formula; symmetry; system; expt.; method; remark; result
RbAuO2; Cmcm; -; -; HSE; -; theoretical direct gap Eg,dir 3.687 eV
HgYCsBr₆; P312; -; -; GGA-PBEsol; -; bulk modulus 12 GPa
Ca₃SrSiGeO₈; C2; -; -; MACE-MPA-0 (machine-learned potential); -; bulk modulus 89 GPa
AgZn₅; P4/mmm; -; -; LDA; without LO-TO splitting; highest-frequency Γ mode without LO–TO splitting 235 cm-1
Bi₂SnZn; I4̄2d; uniaxially strained by -0.75% along [001]; -; HSE; -; "E_strain 0.222 meV atom⁻¹; uniaxial stress (+ tensile, − compressive) -0.275 GPa"
ZnHg₂CdS₄; Cm; uniaxially strained by -0.5% along [100]; -; GW (G₀W₀@HSE06); -; theoretical direct gap Eg,dir 1.512 eV
MgCdCaSi₂; I4̄m2; -; -; PET-MAD-S 1.6 (machine-learned potential); -; "single-crystal elastic constant C44 31.63 GPa; Voigt-Reuss-Hill Poisson ratio ν_VRH 0.257"
RhCdTlCl₆; P312; -; -; GGA-PBEsol; -; mean atomic volume 27 Å3/atom
ScYSe₂O₆F₂; Pm; -; -; OFR2; doubtful; electron effective mass m* 2.38 m_0
CdCa₂TeO₆; R3; -; -; GGA-PBEsol; -; ΔHf -2.0 eV atom⁻¹
Au₂GeTe₃; Imm2; -; -; GGA-PBEsol; without LO-TO splitting; highest-frequency Γ mode without LO–TO splitting 204 cm-1
zinc telluride; -; +0.75% (111) biaxial strain; unstrained ZnTe (F-43m): band gap 2.26 eV; MS2; -; theoretical electronic band gap 1.5 eV
AlRh₂Si₂; P3̄m1; -; -; MACE-MPA-0 (machine-learned potential); -; ΔHf -0.7 eV atom⁻¹
Si₃C; P3̄m1; -; -; MEAM (force field); without LO-TO splitting; highest-frequency Γ mode without LO–TO splitting 799 cm-1
TlPt₅; Cmmm; -; -; WC; -; density of electronic states g(E) within roughly 0.2 eV on either side of the Fermi level 0.994 states/eV per atom
NiRu₂Mo; P6̄m2; at 4.5 GPa; -; r²SCAN+rVV10; -; theoretical electronic band gap 0.0 eV
SnGe₃Si; Imm2; -; -; GGA-PBEsol; -; ΔHf 0.1 eV atom⁻¹
magnesium dititanate; Pmmn; -; MgTi2O5 (Cmcm): volume 11.37 Å³/atom (diffraction); r²SCAN; -; mean atomic volume 12 Å3/atom
AlRuNb; P6̄m2; -; -; WC; -; ΔHf -0.3 eV atom⁻¹
RhHfLiGe; F4̄3m; -; -; PET-OMAD-S (machine-learned potential); without LO-TO splitting; highest-frequency Γ mode without LO–TO splitting 398 cm-1
Ag₅Pt₂; C2/m; -; -; PET-OMat-S (machine-learned potential); without LO-TO splitting; highest-frequency Γ mode without LO–TO splitting 162 cm-1
PtZr₃Se₈; P3̄m1; -; -; r²SCAN+D3(BJ); -; theoretical direct gap Eg,dir 1.032 eV
zinc aluminum selenide; P4̄2m; uniaxially strained by +0.75% along [110]; unstrained ZnAl2Se4 (I-4): volume 23.58 Å³/atom (diffraction); LDA; -; mean atomic volume 23 Å3/atom
Si₂CGe; Fmm2; -2.4% [001] uniaxial strain, lateral dimensions fixed; -; HSE; without LO-TO splitting; highest-frequency Γ mode without LO–TO splitting 733 cm-1
aluminum orthoniobate; F4̄3m; -; -; B1WC; -; theoretical direct gap Eg,dir 6.717 eV
Ag2CdGeSeSTe2; Cm; -; -; r²SCAN; -; ΔHf -0.3 eV atom⁻¹
GaPtCa₂O₆; R3̄; -; -; HSE; -; lowest zone-center optical phonon frequency (negative if imaginary) 61.27 cm-1
CaBa₃; P6̄m2; -; -; GGA-PBEsol; -; "D_calc 3.541 g/cm3; average distance from each atom to its closest neighbor 4.151 Å; length of lattice vector a 4.207 Å; cell length c 13.83 Å; average nearest-neighbor distance at the 12-coordinate Ca site 4.169 Å"
Al₅As₄Sb; R3m; -; -; r²SCAN; doubtful: two programs disagree under PBEsol; cell length c 50.11 Å
Pd₅Rh; P4/mmm; -2% (100) biaxial strain; -; TM; -; "density of electronic states g(E) within roughly 0.2 eV on either side of the Fermi level 1.907 states/eV per atom; E_strain 11.48 meV atom⁻¹; mean in-plane normal stress in the tension-positive convention -6.159 GPa"
BiTlLi₂I₄Br₂; P1; -; -; MACE-MPA-0+D3(BJ) (machine-learned potential); -; lowest zone-center optical phonon frequency (negative if imaginary) 25.24 cm-1
LuMgNO; P4/mmm; +1% biaxial strain in the (110) plane; -; GGA-PBEsol; -; mean atomic volume 12 Å3/atom